orthorhombic AlCrS3 (Cmc21) was studied in optPBE-vdW, where its magnetic moment equals 0.60 μB per atom.
Within r2SCAN, Ni3Sn4 (C2/m) (at 20 GPa) is found to have a volume of 15.6 Å³ per atom. As measured, Ni3Sn4 (C2/m) at ambient pressure has a volume of 17.86 Å³/atom (diffraction).
TaVMoP3 (Cm) was studied in r2SCAN, where its mean distance from the V site to its 6 nearest neighbours equals 2.436 Å.
tetragonal AgInO4Sn (I-4) was studied in r2SCAN+D3(BJ) (remark: doubtful: it relaxed to a cell whose proportions differ from the given one's by over 8%), where its static dielectric constant equals 9.7.
Within PBEsol, orthorhombic Al2GaIn3P6 (Pmm2) is found to have a bulk modulus of 76 GPa.
Cu2In4SbPTe4 (C222) was studied in PET-OMat-S (machine-learned potential), where its lowest optical phonon at the zone centre (negative if imaginary) equals 39.67 cm⁻¹.
Within SCAN, hexagonal NaPZn (P63/mmc) is found to have a volume of 19.7 Å³ per atom.
Within PBEsol, rhombohedral Ga2Se6Zn3 (R3) (uniaxial strain ε = +1% along [0001]) (remark: doubtful) is found to have a static dielectric constant of 10.7.